B8Hf3 (space group Fmmm) | DFT (r2SCAN) | calculated electronic band gap 0.00 eV
uranium borocarbide (space group Cmcm) | DFT (r2SCAN) | exothermicity of the reaction with ice 2.44 eV per molecule
cotunnite-type strontium chloride (space group Pnma) | DFT (PBE) | magnetic moment 0.00 μB per atom
chalcostibite CuSbS2 (space group Pnma) | hybrid DFT (HSE06) | calculated electronic band gap 1.59 eV; vs measured: band gap 1.5 eV (approximate)
Rb2TaCl6 (space group I4/mmm) | r2SCAN+rVV10 | E_f -2.00 eV per atom; vs measured: Rb2TaCl6 (phase not stated): formation enthalpy -1669 kJ/mol (single crystal, 298 K)
Cd2GeSe4 (space group Pnma) | HSEsol | magnetic moment 0.00 μB per atom
CoCrLi2O4 (space group P3m1) | r2SCAN+U | calculated electronic band gap 2.47 eV
ordered In0.5Al1.5Te3 (space group P1) | hybrid DFT (HSE06) | calculated electronic band gap 1.79 eV
InCrO3 (space group R3c) | r2SCAN+U | largest atom-resolved magnetic moment 2.46 μB | magnetic polarization J 0.63 T | ferromagnetic stabilization energy relative to the lowest competing magnetic order 1 meV per magnetic atom; vs measured: InCrO3 (Pnma): ordered moment 2.5 μB (for Cr, at 1.5 K, by neutron diffraction, on a polycrystal)
F6K2NaY (space group P2_1/c) | DFT (r2SCAN) | magnetic moment 0.00 μB per atom
MgZn2-type LuRe2 | DFT (r2SCAN) | cell volume per atom 17.9 Å^3/atom
LuPt (space group Pnma) | DFT (r2SCAN) | magnetic moment 0.00 μB per atom
AlB3Zr2 (space group P-3m1) | DFT (r2SCAN) | D_calc 5.26 g/cm3 | energy relative to competing phases 132 meV atom⁻¹ | cohesive energy 6.41 eV per atom | density of states at the Fermi energy 0.37 per eV per atom
GdFe2Co4Si2 (space group P4/mmm) | DFT (r2SCAN) | modulus of rigidity (G) 103 GPa | Young's modulus (Y) 253 GPa
wurtzite magnesium telluride | DFT (PBE) | calculated min. direct gap 2.36 eV; vs measured: band gap 3.49 eV (β, wurtzite, direct)
Li5LuS4 (space group P-42m) | DFT (r2SCAN) | magnetic moment 0.00 μB per atom
Na2Nb4O11 (space group Cm) | the RPA on the volume (on PBEsol's orbitals) | V0 (RPA) 11.76 Å^3/atom; vs measured: Na2Nb4O11 (C2/c): volume 12.01 Å³/atom (diffraction)
LiS2Sm (space group R-3m) | DFT (PBEsol) (remark: 4f moments left out) | magnetic moment 0.00 μB per atom
AlGdRh (space group Pnma) | DFT (PBE) | cell volume per atom 19.6 Å^3/atom
CoFeGaTi (space group F-43m) | DFT (r2SCAN) | bulk modulus K 214 GPa
BaMgAsH (space group P3m1) | G0W0 with the Wannier-Mott model (from r2SCAN) (remark: with the Wannier-Mott model standing in for that equation, estimated for the indirect exciton, with the direct one at 3.25 eV) | calculated optical bandgap at the G0W0/BSE level 2.86 eV
B2Ru3Tm (space group P6/mmm), compare: mixture | DFT-LDA (remark: 4f levels left out) | V0 (LDA) 12.43 Å^3/atom | E_f (LDA) -0.484 eV per atom; vs measured: volume 12.97 Å³/atom (diffraction)
NaRa2IO6 (space group Fm-3m) | DFT (r2SCAN) | calculated min. direct gap 3.03 eV
AsBeCs (space group C2/m) | HSEsol | calculated electronic band gap 2.13 eV
Al2BeRh4Zn (space group I4/mmm) | DFT (r2SCAN) | E_f -0.86 eV per atom
PrIr4B4 (space group P42/n) | DFT (PBE) | D_calc 13.36 g/cm3 | energy relative to competing phases -58 meV atom⁻¹ | density of states at the Fermi energy 0.29 per eV per atom
CuF6Ga (space group P4_2nm), element: Li | DFT (r2SCAN) | calculated Eg (Li-filled) 1.19 eV
Br2ClCsGe (space group P3m1) | r2SCAN+rVV10 | E_f -1.35 eV per atom
Mn4AuAl (space group P4/mmm) | DFT (r2SCAN) | largest atom-resolved magnetic moment 3.86 μB | magnetic polarization J 0.00 T | unsigned degree of spin polarisation at EF 0.0 % | ferromagnetic stabilization energy relative to the lowest competing magnetic order -197 meV per magnetic atom
Br3KTi (space group Pnma) | r2SCAN+rVV10 | magnetic moment 0.00 μB per atom
As2BaBe2 (space group I4/mmm) | r2SCAN+rVV10 | E_f -0.80 eV per atom
GdMgPt (space group P-62m) | DFT (PBE) | E_f -0.93 eV per atom